DFT results

DFT (PBEsol) predicts that GaAlN2 in Cm (+1% biaxial strain in the (100) plane) has an a-axis lattice constant of 11.48 angstrom, a cell parameter along the b axis of 3.178 angstrom, a c-axis lattice parameter of 7.532 angstrom, a calculated density of 4.686 g/cm3, an average nearest-neighbor distance of 1.912 angstrom and a shortest N–neighbor distance in the first coordination shell of 1.891 angstrom.

PBE+D3(BJ) predicts that AlB5N6 in #38 has an a-axis lattice constant of 6.447 angstrom, a cell parameter along the b axis of 2.590 angstrom, a c-axis lattice parameter of 13.76 angstrom, a calculated density of 2.387 g/cm3 and an average nearest-neighbor distance of 1.475 angstrom.

DFT (PBEsol) gives ZrNiAl in P-62m (-4.5% biaxial strain in the (0001) plane) an a-axis lattice constant of 6.507 angstrom, a c-axis lattice parameter of 3.786 angstrom, a calculated density of 6.346 g/cm3, an average nearest-neighbor distance of 2.559 angstrom, a shortest Ni–neighbor distance in the first coordination shell of 2.475 angstrom and a longest Ni bond length in the first coordination shell of 2.723 angstrom. In the lab, unstrained ZrNiAl (P-62m) shows a = 6.915 Å (X-ray diffraction).

DFT (PBEsol) gives TaCu in #166 an a-axis lattice constant of 2.760 angstrom, a c-axis lattice parameter of 13.70 angstrom, a calculated density of 13.48 g/cm3, an average nearest-neighbor distance of 2.760 angstrom, a shortest Ta–neighbor distance in the first coordination shell of 2.760 angstrom and a longest Ta bond length in the first coordination shell of 2.784 angstrom.

rev-vdW-DF2 predicts that GeVCSn in #160 has an a-axis lattice constant of 3.142 angstrom, a c-axis lattice parameter of 25.13 angstrom, a calculated density of 5.897 g/cm3 and an average nearest-neighbor distance of 2.190 angstrom.

DFT (PBE) gives Co5PdNi in Cm (-1% biaxial strain in the (001) plane) an a-axis lattice constant of 8.343 angstrom, a cell parameter along the b axis of 2.528 angstrom, a c-axis lattice parameter of 7.662 angstrom, a calculated density of 9.494 g/cm3, an average nearest-neighbor distance of 2.472 angstrom and a shortest Pd–neighbor distance in the first coordination shell of 2.528 angstrom.

PBE+U predicts that Na2TaVO6 in #123 has an a-axis lattice constant of 3.903 angstrom and a c-axis lattice parameter of 7.736 angstrom.

DFT (PBEsol) gives SiO2 in I-4m2 an a-axis lattice constant of 7.221 angstrom, a c-axis lattice parameter of 12.17 angstrom, a calculated density of 1.572 g/cm3, an average nearest-neighbor distance of 1.622 angstrom, a shortest Si–neighbor distance in the first coordination shell of 1.616 angstrom and a longest Si bond length in the first coordination shell of 1.633 angstrom. In the lab, SiO2 (amorphous, fused quartz fiber) shows a density of 2.2 g/cm³.

DFT (PBE) predicts that ordered Sc0.6In0.2Al0.2N in #160 has an a-axis lattice constant of 3.175 angstrom, a c-axis lattice parameter of 38.46 angstrom, a calculated density of 5.143 g/cm3 and an average nearest-neighbor distance of 2.217 angstrom.

DFT (PBEsol) predicts that Ce3ZrO8 in #12 ((100)-plane biaxial strain: +1.5%) has an a-axis lattice constant of 12.23 angstrom, a cell parameter along the b axis of 3.829 angstrom, a c-axis lattice parameter of 6.610 angstrom, a calculated density of 6.974 g/cm3, an average nearest-neighbor distance of 2.241 angstrom and a shortest O–neighbor distance in the first coordination shell of 2.187 angstrom.

DFT (PBE) predicts that PbSb2O6-type SrSb2O6 has an a-axis lattice constant of 5.353 angstrom, a c-axis lattice parameter of 5.464 angstrom, a calculated density of 5.231 g/cm3, an average nearest-neighbor distance of 2.084 angstrom, a shortest Sr–neighbor distance in the first coordination shell of 2.580 angstrom and a longest Sr bond length in the first coordination shell of 2.580 angstrom. Measurements on SrSb2O6 (P-31m) find a = 5.272, c = 5.366 Å.

DFT (PBE) gives ordered Ga0.4Al0.6P in #119 (at p = 1.5 GPa) an a-axis lattice constant of 3.873 angstrom, a c-axis lattice parameter of 27.32 angstrom, a calculated density of 3.041 g/cm3, an average nearest-neighbor distance of 2.368 angstrom, a shortest Al–neighbor distance in the first coordination shell of 2.367 angstrom and a longest Al bond length in the first coordination shell of 2.370 angstrom.

DFT-LDA predicts that Y6GaC2Pb in P4/mmm has an a-axis lattice constant of 4.784 angstrom, a c-axis lattice parameter of 9.565 angstrom, a calculated density of 6.329 g/cm3 and an average nearest-neighbor distance of 2.585 angstrom.

PBE+U gives Li3Mn6O13 in C2/m an a-axis lattice constant of 14.33 angstrom, a cell parameter along the b axis of 3.826 angstrom, a c-axis lattice parameter of 9.141 angstrom and a conventional-cell β of 100.3 deg.

DFT (PBEsol) gives Sr2CaMoO6 in #225 an a-axis lattice constant of 8.208 angstrom, a calculated density of 4.891 g/cm3 and an average nearest-neighbor distance of 2.134 angstrom.

DFT (PBEsol) gives FeAgSi2 in Pmn21 (at 6 GPa) an a-axis lattice constant of 3.105 angstrom, a cell parameter along the b axis of 5.558 angstrom, a c-axis lattice parameter of 6.150 angstrom, a calculated density of 6.881 g/cm3, an average nearest-neighbor distance of 2.325 angstrom and a Fe-site bond length averaged over the 9 nearest neighbours of 2.542 angstrom.

DFT (PBEsol) gives TiNiAl2 in #225 (at p = 4.5 GPa) an a-axis lattice constant of 5.974 angstrom, a calculated density of 5.001 g/cm3 and an average nearest-neighbor distance of 2.587 angstrom.

r2SCAN meta-GGA predicts that InGaNAs in P3m1 (+0.5% biaxial strain in the (11-20) plane) has an a-axis lattice constant of 3.777 angstrom, a c-axis lattice parameter of 6.211 angstrom, a calculated density of 5.943 g/cm3, an average nearest-neighbor distance of 2.141 angstrom, a shortest As–neighbor distance in the first coordination shell of 2.385 angstrom and a longest As bond length in the first coordination shell of 2.654 angstrom.

DFT (PBEsol) gives Al3GaO6 in Cm an a-axis lattice constant of 11.96 angstrom, a cell parameter along the b axis of 2.958 angstrom, a c-axis lattice parameter of 5.678 angstrom, a calculated density of 4.201 g/cm3, an average nearest-neighbor distance of 1.800 angstrom and a conventional-cell β of 103.8 deg.

DFT (PBE) gives HfGeZr2O8 in P1 (-0.75% uniaxial strain along [100]) an a-axis lattice constant of 5.036 angstrom, a cell parameter along the b axis of 5.120 angstrom, a c-axis lattice parameter of 5.409 angstrom, a calculated density of 6.755 g/cm3, an average nearest-neighbor distance of 1.962 angstrom and a shortest Ge–neighbor distance in the first coordination shell of 1.827 angstrom.

DFT (PBE) gives BaCd2CSe in #156 ((0001)-plane biaxial strain: +2%) an a-axis lattice constant of 4.361 angstrom, a c-axis lattice parameter of 7.594 angstrom, a calculated density of 6.015 g/cm3, an average nearest-neighbor distance of 2.614 angstrom, a shortest Se–neighbor distance in the first coordination shell of 2.872 angstrom and a longest Se bond length in the first coordination shell of 2.872 angstrom.

DFT (PBEsol) predicts that ordered Cd0.5Zn0.5Se0.5Te0.5 in #156 has an a-axis lattice constant of 4.292 angstrom, a c-axis lattice parameter of 7.040 angstrom, a calculated density of 5.682 g/cm3, an average nearest-neighbor distance of 2.540 angstrom, a shortest Cd–neighbor distance in the first coordination shell of 2.640 angstrom and a longest Cd bond length in the first coordination shell of 2.805 angstrom.

DFT (PBEsol) gives TlBiSeTe in R3m (-1% biaxial strain in the (0001) plane) an a-axis lattice constant of 4.325 angstrom, a c-axis lattice parameter of 22.95 angstrom, a calculated density of 8.307 g/cm3, an average nearest-neighbor distance of 3.048 angstrom, a shortest Se–neighbor distance in the first coordination shell of 2.985 angstrom and a longest Se bond length in the first coordination shell of 3.133 angstrom.

DFT (PBE) gives MnVP2 in #164 an a-axis lattice constant of 3.204 angstrom, a c-axis lattice parameter of 5.913 angstrom, a calculated density of 5.303 g/cm3 and an average nearest-neighbor distance of 2.348 angstrom.

DFT (PBE) gives ordered Cd0.75Zn0.25Se0.5Te0.5 in #156 (ε_[0001] = -4.5%, uniaxial) an a-axis lattice constant of 4.514 angstrom, a c-axis lattice parameter of 13.98 angstrom, a calculated density of 5.491 g/cm3, an average nearest-neighbor distance of 2.659 angstrom, a shortest Zn–neighbor distance in the first coordination shell of 2.449 angstrom and a longest Zn bond length in the first coordination shell of 2.663 angstrom.

rev-vdW-DF2 predicts that ScGe2InTe5 in #156 has an a-axis lattice constant of 4.136 angstrom, a c-axis lattice parameter of 17.71 angstrom, a calculated density of 5.968 g/cm3, an average nearest-neighbor distance of 2.872 angstrom, a shortest Ge–neighbor distance in the first coordination shell of 2.812 angstrom and a longest Ge bond length in the first coordination shell of 2.816 angstrom.

DFT (PBEsol) predicts that HfNbTi2Si4 in #47 ((100)-plane biaxial strain: -1.6%) has an a-axis lattice constant of 3.684 angstrom, a cell parameter along the b axis of 4.349 angstrom, a c-axis lattice parameter of 7.466 angstrom, a calculated density of 6.656 g/cm3, an average nearest-neighbor distance of 2.611 angstrom and a shortest Hf–neighbor distance in the first coordination shell of 2.670 angstrom.

r2SCAN meta-GGA gives Sc2InN3 in P-3m1 an a-axis lattice constant of 3.232 angstrom, a c-axis lattice parameter of 15.64 angstrom, a calculated density of 5.791 g/cm3, an average nearest-neighbor distance of 2.262 angstrom, a shortest N–neighbor distance in the first coordination shell of 2.244 angstrom and a longest N bond length in the first coordination shell of 2.315 angstrom.

DFT (PBEsol) predicts that PbSnHf2O6 in P4/mmm has an a-axis lattice constant of 4.101 angstrom, a c-axis lattice parameter of 8.201 angstrom, a calculated density of 9.378 g/cm3, an average nearest-neighbor distance of 2.218 angstrom, a shortest Sn–neighbor distance in the first coordination shell of 2.893 angstrom and a longest Sn bond length in the first coordination shell of 2.900 angstrom.

PBE+D3(BJ) gives ScTaSe2Te2 in P3m1 (-1% uniaxial strain along [11-20]) an a-axis lattice constant of 3.562 angstrom, a c-axis lattice parameter of 13.56 angstrom, a calculated density of 7.178 g/cm3, an average nearest-neighbor distance of 2.695 angstrom, a shortest Sc–neighbor distance in the first coordination shell of 2.568 angstrom and a longest Sc bond length in the first coordination shell of 2.570 angstrom.

DFT (PBEsol) predicts that LaMn4Al8 in I4/mmm has an a-axis lattice constant of 8.847 angstrom, a c-axis lattice parameter of 5.142 angstrom, a calculated density of 4.741 g/cm3 and an average nearest-neighbor distance of 2.636 angstrom. Experiment gives LaMn4Al8 (I4/mmm) a = 9.02, c = 5.16 Å (ThMn12 type).

DFT (PBEsol) gives ordered Mg0.6Zn0.4S in #71 an a-axis lattice constant of 3.620 angstrom, a cell parameter along the b axis of 5.122 angstrom, a c-axis lattice parameter of 18.07 angstrom, a calculated density of 3.608 g/cm3, an average nearest-neighbor distance of 2.529 angstrom and a shortest Mg–neighbor distance in the first coordination shell of 2.561 angstrom.